PBE gives MgCdPb2O4 (space group Pm) (remark: without LO-TO splitting) a highest-frequency Γ mode without LO–TO splitting of 559 cm⁻¹.
PET-OMat-S (machine-learned potential) predicts that PdPtNi2 (space group R-3m) (remark: without LO-TO splitting) has a highest-frequency Γ mode without LO–TO splitting of 250 cm⁻¹.
PET-MAD-S 1.6+D3(BJ) (machine-learned potential) gives cubic RbSnBr3 (space group Pm-3m) (+1% isotropic strain within the (111) plane) (remark: without LO-TO splitting) a highest-frequency Γ mode without LO–TO splitting of 68 cm⁻¹.
In experiments on CdS (F-43m), the highest zone-centre phonon is 246 cm⁻¹ (film, 4.1 nm, 100 K, in situ resonant Raman). PBEsol predicts that wurtzite CdS (space group P63mc) (remark: without LO-TO splitting) has a highest-frequency Γ mode without LO–TO splitting of 298 cm⁻¹.
Stillinger-Weber (force field) gives trigonal ZnHgS2 (space group P3m1) (remark: without LO-TO splitting) a highest-frequency Γ mode without LO–TO splitting of 450 cm⁻¹.
Tersoff (force field) predicts that rhombohedral Ge3Si (space group R3m) (-3% isotropic strain within the (10-10) plane) (remark: without LO-TO splitting) has a highest-frequency Γ mode without LO–TO splitting of 460 cm⁻¹.
PBE gives a sheet of As2STe2 (remark: without LO-TO splitting) a highest-frequency Γ mode without LO–TO splitting of 247 cm⁻¹.
MACE-MPA-0 (machine-learned potential) predicts that monoclinic Ga5SbSe4Te5 (space group Cm) (remark: doubtful: it relaxed to a cell whose proportions differ from the given one's by over 8%; without LO-TO splitting) has a highest-frequency Γ mode without LO–TO splitting of 231 cm⁻¹.
PBEsol gives trigonal GaAl2Sb3 (space group P3m1) (remark: without LO-TO splitting) a highest-frequency Γ mode without LO–TO splitting of 322 cm⁻¹.
PBE+D3(BJ) predicts that trigonal InGa3Se3S (space group P3m1) (+1.5% uniaxial deformation along [1-100]) (remark: without LO-TO splitting) has a highest-frequency Γ mode without LO–TO splitting of 299 cm⁻¹.
MACE-MPA-0 (machine-learned potential) predicts that monoclinic NiPt3Ge2Si2 (space group Pm) (remark: without LO-TO splitting) has a highest-frequency Γ mode without LO–TO splitting of 391 cm⁻¹.
In experiments on unstrained CuCl (F-43m), the highest zone-centre phonon is 166 cm⁻¹ (4.2 K, inelastic neutron scattering). LDA predicts that wurtzite CuCl (-3% isotropic strain within the (0001) plane) (remark: without LO-TO splitting) has a highest-frequency Γ mode without LO–TO splitting of 306 cm⁻¹.
In the lab, GeZrO4 (I41/a) shows a highest zone-centre phonon of 802 cm⁻¹ (powder, Raman spectroscopy). SevenNet-0+D3(BJ) (machine-learned potential) predicts that rhombohedral GeZrO4 (space group R-3m) (remark: without LO-TO splitting) has a highest-frequency Γ mode without LO–TO splitting of 628 cm⁻¹.
PET-OMat-S (machine-learned potential) predicts that In2Sc5N7 (space group I-4m2) (remark: without LO-TO splitting) has a highest-frequency Γ mode without LO–TO splitting of 639 cm⁻¹.
MACE-MPA-0 (machine-learned potential) gives rhombohedral SrMgOS (space group R3m) (remark: without LO-TO splitting) a highest-frequency Γ mode without LO–TO splitting of 352 cm⁻¹.
MACE-MPA-0 (machine-learned potential) gives tetragonal BaSnO2Te (space group P4/mmm) (remark: without LO-TO splitting) a highest-frequency Γ mode without LO–TO splitting of 218 cm⁻¹.